Computed values

Within r2SCAN+rVV10, Ti3Ta3Ru4Cu2 (space group P-3m1) (-1.2% biaxial strain in the (0001) plane) (remark: doubtful: the average over energy may be far from the value at the Fermi level itself, and can even change the other way) is found to have a density of states within about 0.4 eV of the Fermi level of 0.496 states/eV per atom.
Within PET-OMat-S (machine-learned potential), D019 Fe₃Ga (space group P6₃/mmc) is found to have an energy of formation of -0.11 eV/atom.
α-magnesium hydride (space group P4₂/mnm) was studied in PET-OMAD-S (machine-learned potential), where its energy of formation equals -0.21 eV/atom. In the lab, MgH2 (P42/mnm) shows a formation enthalpy of -76.1 kJ/mol (298 K).
Within DFT (PBE), AlB2-type chromium diboride is found to have a density of states within about 0.2 eV of the Fermi level of 0.773 states/eV per atom, a mean Fermi velocity of 2.827 10⁵ m/s, a spin polarisation near the Fermi level of 53.77 % and a largest spin moment on one atom of 1.408 μB. In experiments on it, the ordered moment is 0.5 μB (hexagonal C32 (AlB2-type), single crystal, for Cr, neutron scattering).
rock-salt sodium fluoride (space group Fm3̄m) (+2% biaxial (001) strain at constant perpendicular cell length) was studied in GW (G0W0 from PBE), where its calculated smallest direct gap equals 10.62 eV. Experiment gives unstrained NaF (Fm-3m) a band gap of 11.5 eV.
WTiS2Se2 (space group P3m1) was studied in DFT-LDA, where its density of states within about 0.2 eV of the Fermi level equals 0.275 states/eV per atom.
TaWO₄ (space group Cmmm) was studied in r2SCAN+rVV10, where its density of states within about 0.2 eV of the Fermi level equals 0.444 states/eV per atom.
Within DFT-LDA, Ge₂ZrSnO₆ (space group R3m) (ε_biax = -1% in the (101̄0) plane) (remark: doubtful) is found to have a hole mass (harmonic mean over directions) of 1.852 m_e.
cobalt (space group Fm3̄m) was studied in DFT-LDA, where its density equals 9.758 g/cm³, its mean distance to the nearest neighbour equals 2.421 Å, its lattice constant a equals 3.423 Å and its mean distance from the Co site to its 12 nearest neighbours equals 2.421 Å. Measurements on Co (Fm-3m) find a density of 8.7 g/cm³ (β, 293 K) and a = 3.55 Å (β, fcc).
hafnium silicate (space group P6̄m2) (-4.5% biaxial (0001) strain at constant perpendicular cell length) was studied in DFT (PBEsol), where its calculated band gap equals 4.84 eV. Experiment gives unstrained HfSiO4 (amorphous) a band gap of 6.0 eV.
Within DFT (PBEsol), α-bismuth (ε_biax = -1% in the (0001) plane) is found to have a lowest optical phonon at the zone centre (negative if imaginary) of 70.57 cm⁻¹.
Within RPBE, rhenium trioxide (space group P6₃22) (ε_biax = +1.5% in the (0001) plane) is found to have a calculated band gap of 0.00 eV. In experiments on unstrained ReO3 (Pm-3m), the band gap is 0 eV (metallic, no gap).
Within vdW-DF-cx, a sheet of MgI2 (+1.6% uniaxial strain in its plane, at right angles to a shortest lattice vector) is found to have an electron affinity of 2.56 eV.
A nanosheet of MnFeBr₄ (+1% in-plane uniaxial strain perpendicular to the shortest lattice vector) was studied in r2SCAN meta-GGA (remark: doubtful: the run may have ended in a false, metastable or unconverged electronic or spin state), where its density of states at the Fermi level equals 0.923 states/eV per atom, its spin polarisation near the Fermi level equals -100 % and its largest spin moment on one atom equals 4.463 μB.
Within PET-OMAD-S (machine-learned potential), ordered Ag₃P₀.₅As₀.₅ (space group P4/mmm) is found to have a bulk modulus of 110 GPa.
Within DFT (PBE), ordered MgSe₀.₄Te₀.₆ (space group C2/m) is found to have a volume of 24.4 Å³/atom.
Within DFT (PBEsol), rammelsbergite (nickel diarsenide) (ε_biax = +0.8% in the (001) plane) is found to have a longest distance from Ni to its first shell of neighbours of 2.378 Å and a strain normal to the (001) plane of -0.827 %.
NaEuZn₂ (space group P4/mmm) was studied in DFT (PBE) (remark: not the ground state), where its calculated band gap equals 0.00 eV.
Within LAK, MgSnSb₂ (space group Ima2) is found to have a density of states within about 0.2 eV of the Fermi level of 0.438 states/eV per atom.
Within rVV10, TiPtSe4 (space group P2/m) is found to have a density of 6.815 g/cm³, a mean distance to the nearest neighbour of 2.588 Å, a lattice constant a of 5.860 Å, a lattice constant b of 3.720 Å, a lattice constant c of 6.247 Å and a β of the conventional cell of 91.11 °.
Within MACE-MPA-0 (machine-learned potential), CdZrNi₂In (space group Cmmm) (-1% axial strain in the [001] direction) (remark: doubtful: it relaxed to a cell whose proportions differ from the given one's by over 8%) is found to have a volume of 17.4 Å³/atom.
ordered Mg₀.₅Zn₀.₅SnO₃ (space group R3) was studied in DFT-LDA, where its mean electron mass equals 0.24 m_e.
Within DFT (PBE), rock-salt zirconium monoarsenide is found to have a density of 6.738 g/cm³, a mean distance to the nearest neighbour of 2.736 Å, a lattice constant a of 5.471 Å and a shortest distance from Zr to another atom of 2.736 Å. As measured, it has a = 5.434 Å (B1).
Within DFT (PBE), ordered Hf₀.₅Zr₀.₅GeO₄ (space group P4̄m2) (at the lattice parameters of HfZrTi₂O₈) is found to have a calculated band gap of 0.73 eV.